Simulation summary

Ga₃Al₄P₃As₄ [R3m, #160] | r²SCAN+rVV10 | hole eff. mass (directional harmonic avg.): 0.264 m0
SrAu₃Ag₂ [P6/mmm, #191] | AM05 | N(E) within ~0.2 eV of E_F: 0.375 states/eV per atom
Hf₃TiIn [Imm2, #44], +3% [100] uniaxial strain, lateral dimensions fixed | r2SCAN | lowest zone-center optical phonon frequency (negative if imaginary): 50.82 cm-1
Mn₂InB₂ [Cmmm, #65] | r2SCAN (remark: without LO-TO splitting) | highest optical phonon frequency at Γ: 926 cm-1
CoCN₂ [P6₃/mmc, #194] | PBEsol | mean atomic volume: 8.6 Å³ per atom
MgSO₄ [I4̄, #82], -1% [001] uniaxial strain | r2SCAN | lowest zone-center optical phonon frequency (negative if imaginary): 88.82 cm-1
MgZn₂WAs₄ [I4̄2m, #121] | HSE06 | N(E) within ~0.2 eV of E_F: 0.030 states/eV per atom
CsBeBrCl₂ [Cc, #9], +2.4% [100] uniaxial strain, lateral dimensions fixed | r2SCAN | static dielectric constant ε_0: 5.2
Te [Pm3̄m, #221] | LDA | mean atomic volume: 30.4 Å³ per atom [experiment: Te (P3121): volume 34.00 Å³/atom (diffraction)]
SbO [P3̄m1, #164] | r²SCAN+D3(BJ) | lowest zone-center optical phonon frequency (negative if imaginary): -233.5 cm-1
SrZnSb [C2/m, #12] | HSE06 (remark: without LO-TO splitting) | highest optical phonon frequency at Γ: 180 cm-1
Ti₂Pt₂GeSi [R3m, #160], under biaxial strain of -2% in the (0001) plane | HSE06 | calculated E_g^dir: 2.090 eV